C10H8N2O2S (P-1): calculated and measured properties

Volume
- measured: 10.55 Å³/atom (100 K, diffraction)
- calculated, rVV10: 10.21 Å³/atom
- calculated, r²SCAN+D3(BJ): 9.999 Å³/atom
- calculated, SevenNet-l3i5+D3(BJ) (machine-learned potential): 10.33 Å³/atom
- calculated, r²SCAN+rVV10: 10.03 Å³/atom
- calculated, HSE06+D3(BJ): 10.43 Å³/atom